Q: What does r2SCAN give for SnBaGe3O9 (P-6c2)?
A: The linear pressure coefficient of Eg is 60.3 meV/GPa, the theoretical volume deformation potential of the band gap aV is -6.18 eV, the theoretical dE_g^dir/d ln V is -6.33 eV and the modulus of hydrostatic compression is 103 GPa.

Q: What does r2SCAN give for TbNaGeO4 (Pnma) (remark: 4f levels left out)?
A: The linear pressure coefficient of Eg is 34.4 meV/GPa, the theoretical volume deformation potential of the band gap aV is -3.30 eV, the theoretical dE_g^dir/d ln V is -3.76 eV and the modulus of hydrostatic compression is 96.0 GPa.

Q: What does r2SCAN+rVV10 give for defect stannite In2ZnSe4?
A: The linear pressure coefficient of Eg is 34.3 meV/GPa, the theoretical volume deformation potential of the band gap aV is -1.34 eV, the theoretical dE_g^dir/d ln V is -1.34 eV and the modulus of hydrostatic compression is 39.2 GPa.

Q: What does r2SCAN+rVV10 give for PtS2O6F2 (P-3)?
A: The linear pressure coefficient of Eg is -19.1 meV/GPa, the theoretical volume deformation potential of the band gap aV is 0.45 eV, the theoretical dE_g^dir/d ln V is -0.54 eV, the logarithmic derivative of the magnetic moment with respect to volume is 0.00 and the modulus of hydrostatic compression is 23.4 GPa.

Task: estimate the r2SCAN+U result for MnNa5O4 (Pmn21).
Answer: linear pressure coefficient of Eg 26.2 meV/GPa, theoretical volume deformation potential of the band gap aV -1.54 eV, theoretical dE_g^dir/d ln V -1.08 eV, logarithmic derivative of the magnetic moment with respect to volume 0.09 and modulus of hydrostatic compression 58.9 GPa

Task: estimate the r2SCAN+U result for Tl2Mn(SeO4)2·6H2O (P21/c).
Answer: linear pressure coefficient of Eg -70.4 meV/GPa, theoretical volume deformation potential of the band gap aV 1.66 eV, theoretical dE_g^dir/d ln V 1.66 eV, logarithmic derivative of the magnetic moment with respect to volume 0.00 and modulus of hydrostatic compression 23.6 GPa

Task: estimate the r2SCAN+U result for CaCo4O8 (C2/m).
Answer: linear pressure coefficient of Eg -3.5 meV/GPa, theoretical volume deformation potential of the band gap aV 0.69 eV, theoretical dE_g^dir/d ln V 0.64 eV, logarithmic derivative of the magnetic moment with respect to volume 1.50 and modulus of hydrostatic compression 196 GPa

Q: What does r2SCAN give for EuMnSbF (P4/nmm)?
A: The linear pressure coefficient of Eg is -19.1 meV/GPa, the theoretical volume deformation potential of the band gap aV is 0.95 eV, the theoretical dE_g^dir/d ln V is 0.90 eV, the logarithmic derivative of the magnetic moment with respect to volume is 0.16 and the modulus of hydrostatic compression is 49.9 GPa.

Task: estimate the r2SCAN result for cubic Rb2GeF6.
Answer: linear pressure coefficient of Eg 108 meV/GPa, theoretical volume deformation potential of the band gap aV -2.21 eV, theoretical dE_g^dir/d ln V -2.21 eV and modulus of hydrostatic compression 20.5 GPa

Q: What does r2SCAN+rVV10 give for GaInZnSe3S (P1)?
A: The linear pressure coefficient of Eg is 51.5 meV/GPa, the theoretical volume deformation potential of the band gap aV is -2.20 eV, the theoretical dE_g^dir/d ln V is -2.20 eV and the modulus of hydrostatic compression is 42.7 GPa.

Q: What does r2SCAN give for Cu2GaAlSe2S2 (C2)?
A: The linear pressure coefficient of Eg is 65.1 meV/GPa, the theoretical volume deformation potential of the band gap aV is -5.10 eV, the theoretical dE_g^dir/d ln V is -5.10 eV and the modulus of hydrostatic compression is 78.5 GPa.

Q: What does r2SCAN+U+rVV10 give for MoF4 (P1)?
A: The linear pressure coefficient of Eg is 1.8 meV/GPa, the theoretical volume deformation potential of the band gap aV is -0.06 eV, the theoretical dE_g^dir/d ln V is -0.21 eV, the logarithmic derivative of the magnetic moment with respect to volume is 0.04 and the modulus of hydrostatic compression is 32.5 GPa.

Task: estimate the r2SCAN result for Tl2B12H12 (Fm-3).
Answer: linear pressure coefficient of Eg -100 meV/GPa, theoretical volume deformation potential of the band gap aV 1.53 eV and modulus of hydrostatic compression 15.2 GPa

Task: estimate the r2SCAN result for olivine-type Mg2SiSe4.
Answer: linear pressure coefficient of Eg -11.0 meV/GPa, theoretical volume deformation potential of the band gap aV 0.53 eV, theoretical dE_g^dir/d ln V 0.53 eV and modulus of hydrostatic compression 48.4 GPa

Task: estimate the r2SCAN result for VInMg2N4 (Pmn21).
Answer: linear pressure coefficient of Eg 20.6 meV/GPa, theoretical volume deformation potential of the band gap aV -2.95 eV, theoretical dE_g^dir/d ln V -2.94 eV and modulus of hydrostatic compression 143 GPa

Q: What does r2SCAN+rVV10 give for C8H8N2O2S4Zn (P-1)?
A: The linear pressure coefficient of Eg is -72.3 meV/GPa, the theoretical volume deformation potential of the band gap aV is 0.84 eV and the modulus of hydrostatic compression is 11.7 GPa.

Task: estimate the r2SCAN result for Ga3Na4Ge3O12Cl sodalite.
Answer: linear pressure coefficient of Eg 46.5 meV/GPa, theoretical volume deformation potential of the band gap aV -2.63 eV, theoretical dE_g^dir/d ln V -2.63 eV and modulus of hydrostatic compression 56.4 GPa

Q: What does r2SCAN give for Cu2SrF8 (I-4)?
A: The linear pressure coefficient of Eg is -3.5 meV/GPa, the theoretical volume deformation potential of the band gap aV is 0.12 eV, the theoretical dE_g^dir/d ln V is 0.12 eV and the modulus of hydrostatic compression is 35.3 GPa.

Task: estimate the r2SCAN+rVV10 result for SrTe2 (I4/mcm).
Answer: linear pressure coefficient of Eg -16.6 meV/GPa, theoretical volume deformation potential of the band gap aV 0.60 eV, theoretical dE_g^dir/d ln V -0.53 eV and modulus of hydrostatic compression 36.4 GPa

Q: What does r2SCAN give for CuAl6(PO4)4(OH)8·4H2O (P-1)?
A: The linear pressure coefficient of Eg is 3.9 meV/GPa, the theoretical volume deformation potential of the band gap aV is -0.32 eV, the theoretical dE_g^dir/d ln V is -0.33 eV and the modulus of hydrostatic compression is 81.6 GPa.

Q: What does r2SCAN give for FeSe2 (Pa-3)?
A: The linear pressure coefficient of Eg is -19.2 meV/GPa, the theoretical volume deformation potential of the band gap aV is 2.38 eV, the theoretical dE_g^dir/d ln V is 2.23 eV and the modulus of hydrostatic compression is 124 GPa.
Experimentally, FeSe2 (marcasite-type orthorhombic, Pnnm) has a bulk modulus of 121.6 GPa (single crystal, 300 K, single-crystal X-ray microdiffraction in diamond anvil cell).

Task: estimate the r2SCAN+U result for HfCrF6 (I4/mmm).
Answer: linear pressure coefficient of Eg -58.7 meV/GPa, theoretical volume deformation potential of the band gap aV 4.00 eV, theoretical dE_g^dir/d ln V 3.66 eV, logarithmic derivative of the magnetic moment with respect to volume 0.05 and modulus of hydrostatic compression 68.1 GPa

Q: What does r2SCAN+U give for BaMoAs2O8 (P-3)?
A: The linear pressure coefficient of Eg is 24.7 meV/GPa, the theoretical volume deformation potential of the band gap aV is -1.18 eV, the theoretical dE_g^dir/d ln V is -0.61 eV, the logarithmic derivative of the magnetic moment with respect to volume is 0.03 and the modulus of hydrostatic compression is 47.9 GPa.

Task: estimate the r2SCAN+rVV10 result for HgInGaTe4 (I-4).
Answer: linear pressure coefficient of Eg 43.8 meV/GPa, theoretical volume deformation potential of the band gap aV -1.40 eV, theoretical dE_g^dir/d ln V -1.40 eV and modulus of hydrostatic compression 31.9 GPa

Q: What does r2SCAN give for Sc2Cu2Ba4O9 (Fmmm)?
A: The linear pressure coefficient of Eg is -18.6 meV/GPa, the theoretical volume deformation potential of the band gap aV is 1.92 eV, the theoretical dE_g^dir/d ln V is 2.05 eV, the logarithmic derivative of the magnetic moment with respect to volume is 3.44 and the modulus of hydrostatic compression is 103 GPa.

Q: What does r2SCAN give for Al2EuS4 (Cccm)?
A: The linear pressure coefficient of Eg is -92.2 meV/GPa, the theoretical volume deformation potential of the band gap aV is 3.63 eV, the theoretical dE_g^dir/d ln V is 3.68 eV, the logarithmic derivative of the magnetic moment with respect to volume is 0.01 and the modulus of hydrostatic compression is 39.4 GPa.

Q: What does r2SCAN+U give for V2OF5 (P1)?
A: The linear pressure coefficient of Eg is -73.9 meV/GPa, the theoretical volume deformation potential of the band gap aV is 1.67 eV, the logarithmic derivative of the magnetic moment with respect to volume is 0.10 and the modulus of hydrostatic compression is 22.6 GPa.

Q: What does r2SCAN+rVV10 give for SnSeS (P63mc)?
A: The linear pressure coefficient of Eg is -66.2 meV/GPa, the theoretical volume deformation potential of the band gap aV is 1.68 eV, the theoretical dE_g^dir/d ln V is 1.89 eV and the modulus of hydrostatic compression is 25.3 GPa.

Task: estimate the r2SCAN+rVV10 result for MgCu2SiTe3S (Cm).
Answer: linear pressure coefficient of Eg 30.4 meV/GPa, theoretical volume deformation potential of the band gap aV -1.83 eV and modulus of hydrostatic compression 60.1 GPa

Task: estimate the r2SCAN+rVV10 result for C18H54B2P2Si4 (P-1).
Answer: linear pressure coefficient of Eg 274 meV/GPa, theoretical volume deformation potential of the band gap aV -2.37 eV, theoretical dE_g^dir/d ln V -2.57 eV and modulus of hydrostatic compression 8.6 GPa

Q: What does r2SCAN+rVV10 give for Ba6OSe3S2 (C2/m)?
A: The linear pressure coefficient of Eg is -40.1 meV/GPa, the theoretical volume deformation potential of the band gap aV is 1.80 eV, the theoretical dE_g^dir/d ln V is 1.42 eV and the modulus of hydrostatic compression is 44.8 GPa.

Task: estimate the r2SCAN result for CuLaCaS3 (Pnma).
Answer: linear pressure coefficient of Eg -21.4 meV/GPa, theoretical volume deformation potential of the band gap aV 1.49 eV, theoretical dE_g^dir/d ln V 1.43 eV and modulus of hydrostatic compression 69.6 GPa